crystal & symmetry & functional & remark & result & lab value \\
\hline
Li$_{6}$Zr$_{2}$O$_{7}$ & C2/c & r²SCAN & - & formation energy from the elements -2.8 eV/atom & - \\
MgZnSi$_{2}$O$_{6}$ orthopyroxene & - & r2SCAN+rVV10 & - & net spin moment 0.0 μB per atom & - \\
Li2B4O7 & I41cd & GGA-PBEsol & without LO-TO splitting & highest Γ-point phonon frequency 1480 cm^-1 & highest zone-centre phonon 1428 cm⁻¹ (Raman scattering) \\
K$_{5}$As$_{4}$ & C2/m & r²SCAN & - & imaginary part of the interband dielectric function averaged over 800–2500 nm 2.8; volume-normalized absorption cross-section of a small spherical particle in water, averaged over λ = 700–1350 nm 3.4 μm² per μm³; volume-normalized absorption cross-section of a small spherical particle in water, averaged over λ = 400–700 nm 6.2 μm² per μm³ & - \\
CsY$_{4}$Se$_{5}$ & P-6m2 & r2SCAN+rVV10 & - & lowest plasma energy E$_{p}$ over electric-field directions 0.39 eV; solar absorptance α$_{s}$ (flat surface) 56 %; −Re(ε)/Im(ε) at a wavelength of 633 nm 0.47; spectral reflectance at 633 nm 44 %; luminous transmittance in daylight (200 nm film) 2 %; polarization contrast in reflectance at 633 nm 3 points & - \\
RbMgAlF6 & Imma & r²SCAN & - & V/N 14 Å^3/atom & - \\
Sc3C2Cl & P-3m1 & HSE & - & computed direct band gap 1.26 eV & - \\
Ca$_{2}$SnCl$_{6}$ & P-31m & r2SCAN+rVV10 & - & net spin moment 0.0 μB per atom & - \\